Computed values

We ran GW (G0W0 from r²SCAN) on the (10-10) surface plane of Ca2PbBr6 (P-31m) (6.3 Å film) and found that its calculated bandgap is 6.35 eV.
We ran HSE12s on the (101) surface of Ni8P (I4/mmm) (9.4 Å film) and found that its calculated bandgap is 0.00 eV.
When Ba2SrMnS5O (I4mm) is calculated with DFT-r2SCAN, the calculated bandgap is 0.00 eV.
When Mg2PbGe3Sn2Se8 (C2/m) is calculated with DFT-HSE06, the calculated bandgap is 0.27 eV.
When TaCoGe (Pnma) is calculated with LAK, the calculated bandgap is 0.00 eV.
When a (10-11)-oriented slab of Ti4Mo3 (about 11 Å thick ({433} on the underlying cubic axes), with Ta for the outermost Ti) is calculated with HSEsol, the calculated bandgap is 0.00 eV.
We ran DFT-HSE06 on Ti3CN2 (Cmcm) and found that its calculated bandgap is 0.00 eV.
We ran DFT-PBEsol on Pb2Sn2S3Se (R-3m) and found that its calculated bandgap is 0.00 eV.
We ran DFT-HSE06 on the (100) surface plane of HfPtPd2 (I4/mmm) (5.9 Å film) and found that its calculated bandgap is 0.00 eV.
When the (11-20) surface plane of hafnium(IV) nitride (R-3m) (6.8 Å film) is calculated with DFT-r2SCAN, the calculated bandgap is 1.68 eV. When bulk Hf3N4 (I-43d) is measured, the band gap is 2.05 eV (soft X-ray absorption and emission spectroscopy).
We ran r²SCAN+SOC on the (010) surface plane of HfZr3S6 (C2/m) (21.3 Å film) and found that its calculated bandgap is 0.00 eV.
When the (010) surface plane of Ti5FeN6 (C2/m) (13.4 Å film) is calculated with DFT-PBEsol (remark: not the ground state), the calculated bandgap is 0.00 eV.